{"formula": "Ba2Al4AsP3", "sg": "No. 4", "case": "ε_[100] = -1.5%, uniaxial", "xc": "GGA-PBE", "atomic volume [A^3/atom]": 25}
{"formula": "Na2H4NiSe2O10", "sg": "No. 2", "case": "+1% equibiaxial strain in (100)", "xc": "GGA-PBE", "atomic volume [A^3/atom]": 11}
{"formula": "ordered TiSi0.5Ge1.5", "sg": "No. 21", "xc": "r²SCAN", "atomic volume [A^3/atom]": 15}
{"formula": "Ba2CuWO6", "sg": "No. 225", "xc": "PET-OMat-S (machine-learned potential)", "atomic volume [A^3/atom]": 14, "observed": "Ba2CuWO6 (I4/m): volume 13.37 Å³/atom (diffraction)"}
{"formula": "ordered Mo0.5W0.5N", "sg": "No. 156", "case": "+0.5% equibiaxial strain in (10-10)", "xc": "GGA-PBE", "atomic volume [A^3/atom]": 10}
{"formula": "sapphire (Al2O3)", "case": "-3.6% equibiaxial strain in (0001)", "xc": "rigid-ion Morse (force field)", "atomic volume [A^3/atom]": 8, "observed": "unstrained Al2O3 (R-3c): volume 8.50 Å³/atom (diffraction)"}
{"formula": "ZrTaTi6Si8", "sg": "No. 25", "case": "pressure: 4 GPa", "xc": "r²SCAN", "atomic volume [A^3/atom]": 15}
{"formula": "ilmenite-type MgGeO3", "xc": "SevenNet-l3i5 (machine-learned potential)", "atomic volume [A^3/atom]": 10, "observed": "volume 9.67 Å³/atom (diffraction)"}
{"formula": "Li2TaAsO6", "sg": "No. 146", "xc": "GGA-PBE", "atomic volume [A^3/atom]": 11}
{"formula": "Y2AlBN4", "sg": "No. 8", "xc": "GGA-PBE", "atomic volume [A^3/atom]": 13}
{"formula": "Co3Pd2Ge2Si3", "sg": "No. 65", "case": "pressure: 2 GPa", "xc": "GGA-PBEsol", "atomic volume [A^3/atom]": 13}
{"formula": "Ag3Bi2SbS6", "sg": "No. 164", "xc": "SevenNet-l3i5 (machine-learned potential)", "atomic volume [A^3/atom]": 22}
{"formula": "Sr2RuO2S2", "sg": "No. 139", "case": "+1.5% equibiaxial strain in (110)", "xc": "GGA-PBEsol", "atomic volume [A^3/atom]": 17}
{"formula": "In2HfTaSi2", "sg": "No. 164", "xc": "SevenNet-0 (machine-learned potential)", "atomic volume [A^3/atom]": 19}
{"formula": "In2GaAlAs4", "sg": "No. 160", "case": "ε_[0001] = -0.75%, uniaxial", "xc": "PBEsol+D3", "atomic volume [A^3/atom]": 25}
{"formula": "MgSnO2", "sg": "No. 11", "case": "ε_[010] = -0.5%, uniaxial", "xc": "LAK", "atomic volume [A^3/atom]": 17}
{"formula": "BaPbLaPO6", "sg": "No. 216", "case": "+3% equibiaxial strain in (001)", "xc": "GGA-PBEsol", "atomic volume [A^3/atom]": 14}
{"formula": "CaZnSSe", "sg": "No. 156", "xc": "rSCAN", "atomic volume [A^3/atom]": 27}
{"formula": "Sc2InAlN4", "sg": "No. 166", "xc": "GGA-PBEsol", "atomic volume [A^3/atom]": 11}
{"formula": "Sr2NiGe3", "sg": "Pnnm", "xc": "GGA-PBE", "atomic volume [A^3/atom]": 24}
{"formula": "C15 NbCr2", "case": "+1.2% equibiaxial strain in (001)", "xc": "PET-OMAD-S (machine-learned potential)", "atomic volume [A^3/atom]": 14, "observed": "unstrained NbCr2 (Fd-3m): volume 14.13 Å³/atom (diffraction)"}
{"formula": "ordered Rb0.5K0.5Cl", "sg": "No. 123", "case": "ε_[100] = +1.5%, uniaxial", "xc": "r²SCAN", "atomic volume [A^3/atom]": 34}
{"formula": "BaSrZr2O6", "sg": "No. 123", "xc": "rigid-ion Morse (force field)", "atomic volume [A^3/atom]": 15}
{"formula": "MoB2", "sg": "P63/mmc", "xc": "PET-OMat-S (machine-learned potential)", "atomic volume [A^3/atom]": 9, "observed": "MoB2 (P6/mmm): volume 8.27 Å³/atom (diffraction)"}
{"formula": "Co3NiCu3In", "sg": "No. 187", "xc": "PET-OMat-S (machine-learned potential)", "atomic volume [A^3/atom]": 12}
{"formula": "PbGa2O4", "sg": "No. 9", "case": "-1.5% equibiaxial strain in (001)", "xc": "GFN1-xTB (tight binding)", "atomic volume [A^3/atom]": 17, "observed": "unstrained PbGa2O4 (P1): volume 15.07 Å³/atom (diffraction)"}
{"formula": "Rb2TeF6", "sg": "No. 225", "xc": "GGA-PBEsol", "atomic volume [A^3/atom]": 19}
{"formula": "Pb2ZrSnO6", "sg": "No. 123", "xc": "LDA", "atomic volume [A^3/atom]": 14}
{"formula": "CuScF4", "sg": "No. 166", "xc": "GGA-PBEsol", "atomic volume [A^3/atom]": 12}
{"formula": "IrPd3Si4", "sg": "Pm", "xc": "PET-OMat-S (machine-learned potential)", "atomic volume [A^3/atom]": 15}
{"formula": "V8CN", "sg": "No. 123", "case": "pressure: 3 GPa", "xc": "MACE-MPA-0 (machine-learned potential)", "atomic volume [A^3/atom]": 12}
{"formula": "Ge", "xc": "Tersoff (force field)", "atomic volume [A^3/atom]": 23, "observed": "volume 22.63 Å³/atom (298 K, diffraction)"}